Computed values

Calculations on the (100) face of AuCoSi2 (Pmn21) (5.2 Å thick layer) with r2SCAN+rVV10 yield a vacuum work function of 4.73 eV.
Experimentally, CsI (Pm-3m) has a formation enthalpy of -337 kJ/mol (298 K). With PET-OMat-S (machine-learned potential), we obtain for CsI (Fm-3m) a formation energy per atom of -1.67 eV atom⁻¹.
Calculations on a neutral Sc vacancy (site 2 of 2) in InGaSc2N4 (P3m1) (32-atom cell, from the pure elements) with GGA-PBE yield a formation energy of 9.84 eV.
With MACE-MPA-0 (machine-learned potential), we obtain for Ge_Si⁰ in SnSi2Ge3 (I-4m2) (30 atoms per supercell, pure elements as reference) a formation energy of -0.12 eV.
Calculations on the (11-20) face of PdCo (R-3m) (6.7 Å thick layer) with GGA-PBE yield a density of states within about 0.2 eV of the Fermi energy of 1.294 states/eV per atom, a spin polarisation of the electronic states near the Fermi level of -72.51 % and a maximum spin magnetic moment on a single atom of 2.011 Bohr magnetons.
With rev-vdW-DF2, we obtain for Cr_W in WNbSe2Te2 (P-6m2) (1 of 4 replaced) an a-axis length of 3.488 Å, a unit-cell edge length c of 13.28 Å, an average distance from the dopant site to its 6 nearest neighbors of 2.655 Å and a relative variation of the volume per atom of -0.674 %.
With r2SCAN meta-GGA, we obtain for the (11-20) face of VTl2CS (P-6m2) (5.2 Å thick layer) (remark: doubtful: so small a gap may close between the k-points) a calculated electronic band gap of 0.09 eV.
In the lab, Li2O (Fm-3m) shows a volume of 8.23 Å³/atom (diffraction). Calculations on alpha-Li2O with GGA-PBEsol yield an average volume per atom of 8.0 Å³ per atom.
Calculations on a neutral Ti-on-Ba antisite in tetragonal BaTiO3 (P4mm) (40-atom cell, from the pure elements) with WC (remark: doubtful: it includes the strain energy of another functional's geometry) yield a formation energy of 3.10 eV.
With DFT-LDA, we obtain for the (110) face of CdLi3 (Fm-3m) (7.0 Å thick layer) a γ_surf of 0.87 J m⁻².
With r2SCAN meta-GGA, we obtain for a freestanding sheet of ZrSeTe (P3m1) (N = 3 layers) a density of states within about 0.2 eV of the Fermi energy of 0.184 states/eV per atom.
Calculations on a freestanding sheet of SnHfSe4 (C2/m) (1 monolayer) with PBE+D3(BJ) yield an energy of cleavage of 0.37 J m⁻².
With PBE+D3(BJ), we obtain for SnPbP2 (P3m1) an average volume per atom of 30.2 Å³ per atom.
Experimentally, Ni (Fm-3m) has a mean surface energy of 2.28 J/m² (crystal-vapor). Calculations on the (001) face of face-centered cubic Ni (6.9 Å thick layer) with GGA-PBEsol yield a γ_surf of 2.62 J m⁻².
Calculations on H_i⁰ in WGeSi (I4mm) (cell size N_atoms = 27) with GGA-PBE yield a density of states within about 0.4 eV of the Fermi energy of 0.194 states/eV per atom.
With PBE+D2, we obtain for Heusler SnAg2Li a calculated electronic band gap of 0.00 eV.